Simulation summary

According to r2SCAN, La2ZnSi (P4/mmm) (remark: doubtful) has a N(E) within ~0.2 eV of EF of 0.546 states/eV per atom. At the evGW0@PBEsol level, Ba2ZrTiO6 (P4/mmm) shows a theoretical E_gap of 3.92 eV. As measured, Ba2ZrTiO6 (alloy, Pm-3m) has a band gap of 3.3 eV (diffuse reflectance). According to PBEsol, palmierite-type barium orthovanadate has a formation energy per atom of -2.89 eV/atom. According to r²SCAN+D3(BJ), BAsH5Br (Cmc21) (remark: doubtful: two programs disagree under rev-vdW-DF2) has a conduction-band effective mass of 0.90 m0.